First-principles data

DFT-PBEsol run on B₄PN₃ (space group P-43m) finished: static k value = 8.4
AM05 run on cubic BAs (space group F-43m) finished: static k value = 9.9
DFT-PBEsol run on Cu₃AlIn₂O₆ (space group C2/m) (remark: doubtful) finished: static k value = 9.1
DFT-PBEsol run on CsSnAs (space group P6₃mc) (remark: doubtful) finished: static k value = 14.2
DFT-PBEsol run on zinc-blende BP, (001)-plane biaxial strain: +3% finished: static k value = 9.4; vs observed: unstrained BP (F-43m): static permittivity 11
DFT-PBEsol run on KCdP (space group P4/nmm) (remark: doubtful) finished: static k value = 17.3
DFT-PBEsol run on ScIn₂AlN₄ (space group Cmmm) (remark: doubtful) finished: static k value = 83.0
DFT-PBEsol run on MgZn₂Se₃ (space group I-4m2) finished: static k value = 9.2